cadmium telluride, uniaxial [110] strain of +1.6% by PBEsol+D3 → volume 33.8 Å³/atom [expt.: unstrained CdTe (F-43m): volume = 34.01 Å³/atom (diffraction)]
B5N3P2 in #44 by PBEsol → computed band gap 0.00 eV
BiPSe2I2 in #6 by r²SCAN+D3(BJ) → formation energy -0.34 eV/atom
ordered In0.5Ga0.5S in #31 by r2SCAN → lowest optical phonon at the zone centre (negative if imaginary) 52.98 cm⁻¹, mean lattice thermal conductivity at 300 K 6.707 W/(m K), mean lattice thermal conductivity at 300 K with a single isotope of each element 6.748 W/(m K)
TaTi2 in #65 by PET-OMat-S (machine-learned potential) → formation energy 0.10 eV/atom
Na2MgHgF6 in #146, uniaxial [1-100] strain of +1% by PBEsol → lowest optical phonon at the zone centre (negative if imaginary) 102.8 cm⁻¹, mean electronic relative permittivity 2.356, long-wavelength refractive index (mean over directions) 1.535
BiSbTe3 in #31 by LDA (remark: doubtful: it includes the strain energy of another functional's geometry) → formation energy -0.09 eV/atom
Lu2Si2O7 in C2/m by r2SCAN → density 6.237 g/cm³, mean distance to the nearest neighbour 1.731 Å, lattice constant a 6.758 Å, lattice constant b 8.831 Å, lattice constant c 4.727 Å, β of the conventional cell 102.1 ° [expt.: density = 6.1 g/cm³ (type C (monoclinic), powder, X-ray density), a = 6.762, b = 8.835, c = 4.711 Å (293 K, X-ray diffraction, on the paper's own axes)]
Pd2AuIn3 in #164 by r²SCAN+rVV10 → volume 18.0 Å³/atom
BaZnAg2Ga in #107 by HSE06 → volume 24.0 Å³/atom
In4AlP4As in #44, -1.5% equibiaxial strain in (010) by PBEsol → computed band gap 0.73 eV
CsScSe2 in #166 by PBEsol → hole mass (harmonic mean over directions) 0.369 m_e, shear modulus (Hill average) 25.63 GPa, Young's modulus (Hill average) 64.02 GPa, elastic constant C11 74.02 GPa, elastic constant C12 21.78 GPa
HfZr2MoN4 in #156 by LDA → computed band gap 0.00 eV
In3Ga5P2As6 in #160, +1.6% equibiaxial strain in (0001) by CAM-B3LYP → computed smallest direct gap 2.809 eV, energy relative to the unstrained cell 6.125 meV/atom, mean in-plane stress, positive in tension 2.471 GPa
LaNiO4 in #2, uniaxial [001] strain of +2% by r2SCAN → volume 12.9 Å³/atom
Hf3Se in #63 by PBEsol → computed band gap 0.00 eV
B2 PdIn, uniaxial [110] strain of -0.8% by HSE06 → density of states within about 0.2 eV of the Fermi level 0.263 states/eV per atom, mean Fermi velocity 13.04 10⁵ m/s, energy relative to the unstrained cell 0.622 meV/atom, uniaxial stress, positive in tension -1.203 GPa
Na2TeO4 in I4/mmm by r²SCAN+D3(BJ) → formation energy -1.52 eV/atom [expt.: Na2TeO4 (phase not stated): formation enthalpy = -1270.7 kJ/mol (298 K)]
MgIn2SeS3 in P1, +3.6% uniaxial strain along [100] by HSE06 → computed band gap 2.72 eV
ZrV4W in #216 by r2SCAN → density 8.734 g/cm³, mean distance to the nearest neighbour 2.666 Å, lattice constant a 7.141 Å, mean distance from the Zr site to its 16 nearest neighbours 2.993 Å
In4SnO8 in #12 by DD-RSH-CAM → computed band gap 4.08 eV
CdSiF6 in #148, +1% equibiaxial strain in (10-10) by SevenNet-0 (machine-learned potential) → volume 13.8 Å³/atom
RbCu4P3 in #166 by HSE06 (remark: without LO-TO splitting) → highest zone-center phonon 313 cm-1
SrCa2As2 in #164 by optB88-vdW → lowest optical phonon at the zone centre (negative if imaginary) 95.86 cm⁻¹
In2Ga2AlAs5 in #160 by PET-MAD-S 1.6 (machine-learned potential) → formation energy -0.42 eV/atom
Pt5GaP in #123, uniaxial [110] strain of -1.5% by r²SCAN+SOC → volume 15.0 Å³/atom
InAlPAs in Pmm2, -2.4% biaxial strain in the (010) plane by r2SCAN → volume 23.4 Å³/atom
Ba2LiAuO4 in #123 by SevenNet-l3i5 (machine-learned potential) → volume 16.7 Å³/atom
Lu6P3TeSe2 in #12 by PBEsol → volume 21.7 Å³/atom
MoAu5 in #65 by AM05 (remark: not the ground state; doubtful: it includes the strain energy of another functional's geometry) → formation energy 0.28 eV/atom
Sc3Co in #194, in the unit cell of Sc3Sn by MVS (remark: doubtful: the cells may be in different spin or electronic states, so their differences needn't come from the stated change) → density of states within about 0.2 eV of the Fermi level 1.388 states/eV per atom
TaSi2C3 in #156, uniaxial [0001] strain of +1% by r2SCAN → lattice constant a 3.158 Å, lattice constant c 8.131 Å, density 6.457 g/cm³, mean distance to the nearest neighbour 1.936 Å, shortest distance from C to its first shell of neighbours 1.910 Å, longest distance from C to its first shell of neighbours 2.181 Å